orthorhombic GeSi2O6 [C222], +0.5% biaxial strain in the (001) plane
functional: LDA
calculated smallest direct gap: 4.676 eV

monoclinic ZrO2 [P21/c]
functional: HSE06@PBE
calculated smallest direct gap: 5.638 eV
experimental value: smallest direct gap = 5.3 eV (monoclinic, electron energy loss spectroscopy)

rhombohedral K6NbSbSe8 [R3]
functional: HSE06@PBE
calculated smallest direct gap: 2.399 eV

2H-Si
functional: GGA-PBEsol
calculated smallest direct gap: 0.955 eV
experimental value: Si (phase not stated): smallest direct gap = 3.4 eV (4.2 K, at the Γ point)

trigonal Sn3S4Se2 [P-3m1]
functional: LDA
calculated smallest direct gap: 0.964 eV

MoSSe [P-6m2]
functional: B3LYP
calculated smallest direct gap: 1.732 eV

trigonal ordered MoSe1.5Te0.5 [P3m1], +1.5% uniaxial strain along [0001]
functional: GW (G0W0 from PBE)
calculated smallest direct gap: 1.472 eV
experimental value: MoSe1.5Te0.5 (alloy, P63/mmc): optical gap = 1.42 eV (1 layer, photoluminescence peak)

tetragonal B2NAs [P-4m2], -1% uniaxial strain along [001]
functional: HSEsol
calculated smallest direct gap: 0.632 eV